Calculated properties

With r²SCAN, we obtain for Li$_{2}$MgPd$_{4}$Al in R-3m a mean atomic volume of 13.8 Å³/atom.

Calculations on Mn$_{2}$Pt$_{5}$Sn in Pbam with r²SCAN yield a mean atomic volume of 15.7 Å³/atom.

Calculations on C$_{18}$H$_{10}$F$_{4}$I$_{2}$OS in P-1 with r2SCAN+rVV10 yield a mean atomic volume of 12.4 Å³/atom.

Calculations on Ba$_{2}$SrFe$_{2}$O$_{6}$ in I4/mmm with r2SCAN+U yield a mean atomic volume of 14.9 Å³/atom.

Calculations on C$_{6}$H$_{6}$N$_{9}$Na$_{3}$O$_{3}$ in P-62c with r2SCAN+rVV10 yield a mean atomic volume of 10.6 Å³/atom.

With r²SCAN, we obtain for YCuGa in C2/m a mean atomic volume of 18.8 Å³/atom.

With r2SCAN+rVV10, we obtain for (NH$_{4}$)$_{2}$MoS$_{4}$ in Pnma a mean atomic volume of 13.3 Å³/atom. In experiments on it, the volume is 13.54 Å³/atom (173 K, diffraction).

With r²SCAN, we obtain for Y$_{2}$RhAs in Amm2 a mean atomic volume of 21.9 Å³/atom.

With r²SCAN, we obtain for Ta$_{14}$NbIr in Cmmm a mean atomic volume of 17.7 Å³/atom.

Calculations on RuRh$_{2}$Pt in I4/mmm with r²SCAN yield a mean atomic volume of 14.0 Å³/atom.

With r2SCAN+rVV10, we obtain for C$_{19}$H$_{12}$ClF$_{3}$O$_{3}$ in P-1 a mean atomic volume of 10.3 Å³/atom.

With r²SCAN, we obtain for TaNb$_{2}$V in P4/mmm a mean atomic volume of 17.2 Å³/atom.

Calculations on TlAgTe2 in P4/nmm with r2SCAN+rVV10 yield a mean atomic volume of 29.4 Å³/atom. Experiment gives TlAgTe2 (I-4m2) a volume of 29.23 Å³/atom (diffraction).

With r²SCAN, we obtain for Sr$_{3}$Rh$_{4}$Sb$_{4}$ in I-43m a mean atomic volume of 24.3 Å³/atom.

Calculations on Cs2SnS3 in C2/m with r2SCAN+rVV10 yield a mean atomic volume of 35.7 Å³/atom.

Calculations on NaPu(CO3)2 in Pmc21 with r²SCAN yield a mean atomic volume of 11.6 Å³/atom.

With r²SCAN, we obtain for ZnPtF5 in C2/c a mean atomic volume of 14.1 Å³/atom.

Calculations on Mg$_{6}$Pd$_{5}$Sb in Immm with r²SCAN yield a mean atomic volume of 16.8 Å³/atom.

Calculations on Tl$_{4}$Zn$_{3}$F$_{10}$ in I4/mmm with r²SCAN yield a mean atomic volume of 15.2 Å³/atom.

Calculations on CaLa$_{2}$Mg in P4/mmm with r²SCAN yield a mean atomic volume of 36.2 Å³/atom.

With r²SCAN, we obtain for La$_{3}$Ga$_{3}$Al$_{2}$ in Cmcm a mean atomic volume of 24.6 Å³/atom.

With r²SCAN, we obtain for Ni$_{5}$Al$_{2}$ in Cccm a mean atomic volume of 11.5 Å³/atom.

With r²SCAN, we obtain for TiMnCoGe in F-43m a mean atomic volume of 12.0 Å³/atom.

Calculations on LiUTiSe$_{4}$ in Imma with r²SCAN yield a mean atomic volume of 25.2 Å³/atom.

With r2SCAN+U, we obtain for Na$_{6}$TiCl$_{8}$ in R-3m a mean atomic volume of 23.3 Å³/atom.

Calculations on C15H14BrCuN3O2 in P-1 with r2SCAN+rVV10 yield a mean atomic volume of 10.5 Å³/atom.

Calculations on Sc$_{4}$Ru$_{5}$Al in P4/mmm with r²SCAN yield a mean atomic volume of 15.7 Å³/atom.

Calculations on Ca$_{4}$Al$_{3}$Sn in Pmm2 with r²SCAN yield a mean atomic volume of 29.1 Å³/atom.

Calculations on C$_{19}$H$_{16}$CrO$_{3}$Si in P-1 with r2SCAN+rVV10 yield a mean atomic volume of 10.6 Å³/atom.

Calculations on Na2CeUTe4 in P2/m with r2SCAN+rVV10 yield a mean atomic volume of 33.2 Å³/atom.

With r²SCAN, we obtain for IrPdIn$_{2}$ in P4/mmm a mean atomic volume of 17.1 Å³/atom.

Calculations on Ag3PuI2Cl6 in C2/m with r2SCAN+rVV10 yield a mean atomic volume of 27.5 Å³/atom.